Crystal, Symmetry, System, experiment, Theory, G (polycrystalline average) [GPa], Isotropic modulus of elasticity E [GPa], Effective isotropic Poisson ratio, Elastic constant C11 [GPa], Elastic constant C12 [GPa], Elastic constant C13 [GPa]
rock-salt thulium monotelluride, "Fm-3m, cubic", 4f electrons in the valence, "C11 = 102 GPa, C12 = 6 GPa", r2SCAN+U, 28.9, 70.2, 0.214, 101, 10.8, 10.8
spinel zinc thiochromite, -, -, -, OFR2, 42.6, 112, 0.312, 145, 76.1, 76.1
jamesonite Pb4FeSb6S14, -, -, -, r2SCAN+D3, 17.6, 45.3, 0.290, 54.1, 21.6, 31.3
ferroelectric sodium nitrite, -, -, -, B3LYP, 12.7, 32.8, 0.292, 32.5, 17.7, 12.6
cubic zirconium dodecaboride, "Fm-3m, cubic", -, "C11 = 443 GPa (low-temperature measurement), C12 = 129 GPa (low-temperature measurement)", revPBE, 201, 466, 0.158, 424, 129, 129
KI, Fm-3m, -, "shear modulus = 6.21 GPa, Young's modulus = 15 GPa (polycrystal, 298 K), Poisson's ratio = 0.282 (298 K, adiabatic, Hill average of single-crystal elastic constants, ultrasonic), C11 = 27.4 GPa (single crystal), C12 = 4.3 GPa (cubic, single crystal, 298 K)", HSE06+D3, 7.33, 18.9, 0.291, 40.1, 2.6, 2.6
orthorhombic yttrium orthoaluminate, "Pnma, orthorhombic", -, -, r2SCANh, 129, 322, 0.250, 324, 140, 134
fluorite uranium dioxide, -, -, "shear modulus = 87.5 GPa (single crystal, 298 K, Voigt-Reuss-Hill average of ultrasonic single-crystal constants), Young's modulus = 180 GPa (fluorite), Poisson's ratio = 0.302 (ceramic, density 10.37 g/cm3), C11 = 396 GPa (cubic, single crystal, 298 K), C12 = 119 GPa (uraninite, 298 K)", r2SCAN+rVV10, 89.4, 234, 0.309, 376, 118, 118
sylvanite AgAuTe4, -, -, -, r2SCANh, 18.8, 47.2, 0.254, 61.3, 23.3, 23.0
half-Heusler GdPdBi, -, -, "Young's modulus = 102 GPa (half-Heusler, polycrystal, PEM)", vdW-DF2, 24.5, 64.5, 0.319, 89.4, 44.4, 44.4
hexagonal chromium monohydride, "P63/mmc, hexagonal", -, -, r²SCAN, 98.9, 213, 0.0773, 206, 4.4, 34.6
tetragonal lithium tetraborate, "I41cd, tetragonal", -, "C11 = 135.3 GPa, C12 = 3.57 GPa (tetragonal (4mm), single crystal), C13 = 29.7 GPa (single crystal, 298 K)", HSE, 44.6, 99.1, 0.110, 130, 7.5, 26.1